CoAg3 (space group Pmm2), -3% [100] uniaxial strain
functional: EAM (force field)
atomic volume: 16 A^3/atom

CoIr2RuSi4 (space group Pm), at 6 GPa
functional: PBEsol
atomic volume: 13 A^3/atom

Ge3As4 (space group P6_3/m)
functional: PBEsol
atomic volume: 26 A^3/atom

BiAsO4 (space group I-4), at 1 GPa
functional: PBEsol
remark: doubtful
atomic volume: 21 A^3/atom
measured: BiAsO4 (P21/c) at ambient pressure: volume 13.35 Å³/atom (diffraction)

Sc2InAlO6 (space group P-6m2)
functional: SevenNet-l3i5 (machine-learned potential)
atomic volume: 12 A^3/atom

HfZr3O8 (space group Amm2), -4.5% [001] uniaxial strain
functional: PBE
atomic volume: 11 A^3/atom

EuLa2Ni3Zn (space group Cmcm)
functional: PBE+U
atomic volume: 21 A^3/atom

SiO2 (space group P6222), -1% biaxial strain in the (0001) plane
functional: PBE+D3(BJ)
atomic volume: 14 A^3/atom
measured: unstrained SiO2 (P6222): volume 13.23 Å³/atom (diffraction)

TlInSeTe (space group Ima2), +2% biaxial strain parallel to (010)
functional: PET-OMAD-S (machine-learned potential)
atomic volume: 30 A^3/atom

NbTiGeSi3 (space group C2)
functional: PBE
atomic volume: 15 A^3/atom

LiMg2 (space group P-62m)
functional: PBEsol
atomic volume: 21 A^3/atom

Fe2CoPd (space group P4/mmm), +0.8% [100] uniaxial strain
functional: EAM (force field)
atomic volume: 12 A^3/atom

C3Si (space group P-4m2), -2% biaxial strain parallel to (001)
functional: RPBE
atomic volume: 8 A^3/atom

InAlAsSb (space group Pm), +0.75% [100] uniaxial strain
functional: PBEsol
atomic volume: 29 A^3/atom

WMoN2 (space group P6_3/mmc)
functional: PBEsol
atomic volume: 10 A^3/atom

WNb3 (space group P4/mmm), +1.6% biaxial strain parallel to (100)
functional: r2SCAN
atomic volume: 17 A^3/atom

BaSrZr2O6 (space group P4/mmm)
functional: rigid-ion Morse (force field)
atomic volume: 15 A^3/atom

ferrotapiolite (ferrous tantalate), spins antiparallel between neighbouring (001) planes
functional: PBEsol
atomic volume: 11 A^3/atom
measured: FeTa2O6 (P42/mnm): volume 11.58 Å³/atom (diffraction)

In3AlSb4 (space group P3m1)
functional: PET-OMAD-S (machine-learned potential)
atomic volume: 33 A^3/atom

Sn2SSe (space group Pmm2)
functional: PBE
atomic volume: 27 A^3/atom

Ti7V (space group P-6m2)
functional: PET-OMat-S (machine-learned potential)
atomic volume: 17 A^3/atom

MoP (space group P-6m2)
functional: SevenNet-0 (machine-learned potential)
atomic volume: 15 A^3/atom
measured: volume 14.35 Å³/atom (diffraction)

ZrTi3O8 (space group P2), under 5 GPa
functional: PBEsol
atomic volume: 10 A^3/atom

Ge2STe (space group P4/nmm), under 3 GPa
functional: PET-MAD-S 1.6 (machine-learned potential)
atomic volume: 23 A^3/atom